DFT results

compound  symmetry  system  theory  remark  result  observed
Ruddlesden–Popper NaLaTiO$_{4}$  -  -  DFT (r2SCAN)  -  frequency of the lowest Γ-point optical mode (negative values denote imaginary frequencies) 68.01 cm⁻¹; orientationally averaged electronic relative permittivity ε$_{r}$,∞ 4.215; mean long-wavelength refractive index 2.053; Δn (n$_{e}$ − n$_{o}$) -0.103  -
ordered Mg$_{0.5}$Cd$_{0.25}$Zn$_{0.25}$S  P-4m2  -  DSH  -  calculated lowest direct bandgap 4.241 eV  -
LaZnPO  R-3m  -3% uniaxial strain along [11-20]  r²SCAN+D3(BJ)  -  V/N 18.0 Å3/atom  -
Ag$_{3}$CuIn$_{2}$  Pm  +2.25% shear strain between [001] and [010]  hybrid DFT (HSE06)  -  calculated VBM–CBM gap 0.00 eV  -
Ca2PtAu3  R-3m  -  r²SCAN-L  -  mean density of states in a window of roughly ±0.2 eV centred on E$_{F}$ 0.471 states/eV per atom  -
L12 NbRu$_{3}$  -  -  hybrid DFT (HSE06)  -  frequency of the lowest Γ-point optical mode (negative values denote imaginary frequencies) 131.4 cm⁻¹  -
wurtzite ZnO  P63mc  -2.4% biaxial strain in the (10-10) plane  DFT (LDA)  -  V/N 11.3 Å3/atom  unstrained ZnO (P63mc): volume = 11.90 Å³/atom (298 K, diffraction)
YCoAl$_{2}$  Cmcm  on the lattice of YCoIn2  DFT-PBEsol  -  mean density of states in a window of roughly ±0.2 eV centred on E$_{F}$ 0.677 states/eV per atom  -
ordered BeHgSe$_{1.5}$Te$_{0.5}$  R3m  -  N12  -  C$_{44}$ 14.26 GPa; Poisson's ratio (Hill) 0.348; longitudinal sound velocity v$_{l}$ (polycrystalline) 3.299 km s⁻¹; speed of sound (shear waves, polycrystal) 1.593 km s⁻¹; Debye temperature Θ$_{D}$ from the average sound velocity 184.4 K  -
NbZn$_{2}$Si  P4/mmm  -  rMS-RPBEl  -  formation energy per atom -0.14 eV/atom  -
ScGaO$_{3}$  P6$_{3}$/mmc  -  DFT (LDA)  -  calculated VBM–CBM gap 2.78 eV  -
ordered Ta$_{0.25}$Nb$_{0.75}$Mo  Pmmm  -0.8% uniaxial strain along [010]  HISS  -  calculated VBM–CBM gap 0.00 eV  -
fergusonite LuNbO$_{4}$  C2/c  +1% biaxial strain in the (001) plane  hybrid DFT (HSE06)  without LO-TO splitting  highest-frequency Γ mode without LO–TO splitting 826 cm⁻¹  -
In$_{4}$BSb$_{5}$  Imm2  -0.5% biaxial strain in the (001) plane  DFT-PBEsol  without LO-TO splitting  highest-frequency Γ mode without LO–TO splitting 525 cm⁻¹  -
LiC$_{2}$N$_{2}$Br  C2/m  -  hybrid DFT (HSE06)  -  V/N 18.5 Å3/atom  -
NbMoSeTe$_{3}$  P3m1  -3% biaxial strain in the (0001) plane  N12-SX  -  largest local spin magnetic moment μ$_{spin}$ 0.312 μ_B  -
Sc$_{2}$HfN$_{3}$  P-3m1  -  DFT (r2SCAN)  doubtful: two programs disagree under PBEsol  c-axis resistivity scaling figure of merit (ρ$_{0λ}$) 20.04 10⁻¹⁶ Ω m²  -
ordered Zr$_{0.5}$Ti$_{0.5}$VN  Pm  -  PET-OMat-S (machine-learned potential)  -  formation energy per atom -1.07 eV/atom  -
Ga7Al  P-6m2  -  HISS+SOC  -  mean density of states in a window of roughly ±0.2 eV centred on E$_{F}$ 0.362 states/eV per atom  -
P$_{2}$Te$_{2}$S  R-3m  -  vdW-DF2  -  m$_{e}$* 0.10 m_0  -
Sr2BiSbO6  R-3  -  MACE-MPA-0 (machine-learned potential)  -  formation energy per atom -2.21 eV/atom  -
ordered ZnS$_{0.4}$Se$_{0.4}$Te$_{0.2}$  R3m  -  hybrid DFT (HSE06)  -  calculated VBM–CBM gap 1.29 eV  -
MgCu2ZrTe4  I-42m  -  r²SCAN+rVV10  -  m$_{e}$* 0.47 m_0  -
TiV$_{3}$Mo$_{2}$Ru$_{2}$N$_{4}$  C2  -  DFT (LDA)  -  mean density of states in a window of roughly ±0.4 eV centred on E$_{F}$ 0.695 states/eV per atom  -
TiMoC  Pmn21  -  DFT-PBEsol  -  mean density of states in a window of roughly ±0.2 eV centred on E$_{F}$ 0.381 states/eV per atom; G$_{Hill}$ 125.2 GPa; modulus of elasticity (Hill average) 321.0 GPa; isotropically averaged Drude plasma energy 1.902 eV; bulk resistivity × MFP, directional mean 38.07 10⁻¹⁶ Ω m²; Poisson's ratio (Hill) 0.282  -
Cs$_{2}$Bi$_{2}$O$_{5}$  P1  -2.25% uniaxial strain along [100]  DFT (r2SCAN)  doubtful: this method may have relaxed the cell to another structure than the given one  frequency of the lowest Γ-point optical mode (negative values denote imaginary frequencies) 45.33 cm⁻¹; orientationally averaged electronic relative permittivity ε$_{r}$,∞ 3.614  -
RbTaF$_{3}$  Pm-3m  -  r²SCAN+D3(BJ)  doubtful: a missing or small moment may come from starting with too little spin, or none  mean density of states in a window of roughly ±0.4 eV centred on E$_{F}$ 0.922 states/eV per atom  -
CsNaSe  P-6m2  -  hybrid DFT (HSE06)  without LO-TO splitting  highest-frequency Γ mode without LO–TO splitting 202 cm⁻¹  -
HfZr3C2As2  P3m1  -  HSEsol+SOC  -  calculated VBM–CBM gap 0.00 eV  -
LaNiGa$_{3}$  I-4m2  -  hybrid DFT (HSE06)  -  V/N 18.7 Å3/atom  -
ordered Mg$_{0.5}$Zn$_{0.5}$Se  P-4m2  -  DFT (r2SCAN)  -  average lattice thermal conductivity at 300 K 15.04 W m-1 K-1; κ$_{L}$ (⊥ c, 300 K) 15.85 W m-1 K-1; c-axis lattice thermal conductivity at 300 K 13.41 W m-1 K-1; isotopically pure lattice thermal conductivity κ$_{pure}$ at 300 K, averaged over x, y and z 16.05 W m-1 K-1  -
AsSeCl  P63mc  -  PET-MAD-S 1.6+D3(BJ) (machine-learned potential)  without LO-TO splitting  highest-frequency Γ mode without LO–TO splitting 293 cm⁻¹  -